DFT results

We ran vdW-DF-cx on the hafnium titanium oxide HfTiO<sub>4</sub> (I-4m2) (at 10 GPa) and found that its calculated minimum direct energy gap is 2.616 eV. We ran PW91 on the lead titanium tin oxide PbTi<sub>2</sub>SnO<sub>6</sub> (P4/mmm) (at 4.5 GPa) and found that its calculated minimum direct energy gap is 1.220 eV. When matlockite-type BaFCl (P4/nmm) (+1% uniaxial strain along [110], other dimensions held) is calculated with HSE06@PBE, the calculated minimum direct energy gap is 6.880 eV. We ran GW (G₀W₀@PBE) on Pb2TiSnO6 (P4mm) and found that its calculated minimum direct energy gap is 3.349 eV. When the indium aluminum nitride In<sub>3</sub>AlN<sub>4</sub> (Pm) is calculated with GW (G₀W₀@PBE), the calculated minimum direct energy gap is 0.924 eV. We ran PBE0@PBE on SnGeSiN<sub>4</sub> (Pm) and found that its calculated minimum direct energy gap is 3.612 eV. We ran HSE06@PBE on the gallium aluminum nitride Ga<sub>3</sub>AlN<sub>4</sub> (P3m1) (+2% uniaxial strain along [0001]) and found that its calculated minimum direct energy gap is 3.181 eV. Measurements on Ga3AlN4 (alloy, P63mc) find a band gap of 3.95 eV (film, 106 nm, 300 K, spectroscopic ellipsometry). When a sheet of GeSb<sub>2</sub>Te<sub>4</sub> is calculated with PBEsol, the calculated minimum direct energy gap is 0.798 eV. When Y<sub>3</sub>SiN<sub>4</sub>Br (P-43m) (+3% shear strain between [110] and [001]) is calculated with PBE, the calculated minimum direct energy gap is 2.027 eV. When YGe2NbO8 (I-4) (+2% uniaxial strain along [100]) is calculated with PBE, the calculated minimum direct energy gap is 2.861 eV. When the indium gallium aluminum phosphide In<sub>3</sub>Ga<sub>2</sub>AlP<sub>6</sub> (Cm) is calculated with PBE0@PBE, the calculated minimum direct energy gap is 2.323 eV. We ran GW (G₀W₀@PBE) on rock salt BaS (-1% uniaxial strain along [001]) and found that its calculated minimum direct energy gap is 3.479 eV. In the lab, unstrained BaS (NaCl type, Fm-3m) shows a smallest direct gap of 3.94 eV (single crystal, 2 K, direct gap at X point). We ran optB88-vdW on the cadmium tin oxide CdSn<sub>3</sub>O<sub>4</sub> (P4mm) (on the lattice of MgSn3O4) and found that its calculated minimum direct energy gap is 1.304 eV. When the ruthenium sulfide RuS<sub>2</sub> (Pa-3) (on the lattice of RuSe2) is calculated with PBEsol, the calculated minimum direct energy gap is 0.665 eV. Measurements on unstrained RuS2 (Pa-3) find a smallest direct gap of 1.85 eV. We ran HSE06@PBE on CdSbAlS<sub>4</sub> (I-4) and found that its calculated minimum direct energy gap is 2.080 eV. We ran LDA on the calcium magnesium antimonide CaMg<sub>2</sub>Sb<sub>2</sub> (P-3m1) (+1% uniaxial strain along [11-20], other dimensions held) and found that its calculated minimum direct energy gap is 1.236 eV. We ran HSE06@PBE on a sheet of As<sub>4</sub>P<sub>3</sub>Br<sub>3</sub> (-2.4% uniaxial strain along a shortest lattice vector) and found that its calculated minimum direct energy gap is 1.779 eV. We ran LDA on WO3 (P4/nmm) (-0.75% biaxial strain in the (001) plane) and found that its calculated minimum direct energy gap is 0.542 eV. As measured, unstrained WO3 (P21/c) has a smallest direct gap of 3.5 eV (direct optical gap, photoelectrochemical). We ran HSE06@PBE on wurtzite-derived ZnSiN<sub>2</sub> (+2% biaxial strain in the (010) plane, other dimensions held) and found that its calculated minimum direct energy gap is 4.585 eV. We ran PBEsol on a sheet of Cs2Se and found that its calculated minimum direct energy gap is 1.815 eV. When ZrOS (P-4m2) (at 15 GPa) is calculated with PBE0@PBE, the calculated minimum direct energy gap is 4.253 eV. When R8 Si is calculated with HSE03 (remark: doubtful: the gap is so narrow that the bands may be crossed or inverted), the calculated minimum direct energy gap is 1.361 eV. In experiments on Si (phase not stated), the smallest direct gap is 3.4 eV (4.2 K, at Γ point). We ran HSE06 on Li<sub>3</sub>SbO<sub>4</sub> (Pmn2<sub>1</sub>) (at 3 GPa) and found that its calculated minimum direct energy gap is 4.463 eV. We ran rev-vdW-DF2 on the lead sulfide PbS (Cmcm) and found that its calculated minimum direct energy gap is 1.059 eV. Experiment gives PbS (rocksalt, Fm-3m) a smallest direct gap of 0.41 eV (300 K, direct).